Calculated properties

Compound, Space group, Case, Method, Remark, Result, lab value
SrZnO2, Pnma, -, r2SCAN meta-GGA, -, V/N 13.7 Å³ per atom, volume = 13.90 Å³/atom (diffraction)
TaTiS2Se2, -, 2D sheet, SevenNet-0 (machine-learned potential), -, formation energy from the elements -1.06 eV atom⁻¹, -
Mn3Co3S8, R-3m, -, BLYP, -, magnetic moment per atom 0.43 μ_B/atom, -
HfGeO4 (hafnium germanate), Cmmm, -, HSE06 hybrid DFT, -, theoretical band-gap energy 3.38 eV, -
ScBN2, P-6m2, -, MACE-MPA-0 (machine-learned potential), doubtful: it includes the strain energy of another functional's geometry, formation energy from the elements -0.13 eV atom⁻¹, -
InGaP2, Cm, at 1.5 GPa, r2SCAN meta-GGA, -, hole effective mass (harmonic mean over directions) 0.217 m0, -
LaMn3Si2, P6/mmm, "spin-polarized, FM", DFT (PBEsol), -, magnetic moment per atom 0.87 μ_B/atom, -
HgZnSTe, Pmm2, +1.6% biaxial strain in the (001) plane, PET-OMat-S+D3(BJ) (machine-learned potential), -, lowest zone-center optical phonon frequency (negative if imaginary) 30.09 cm⁻¹, -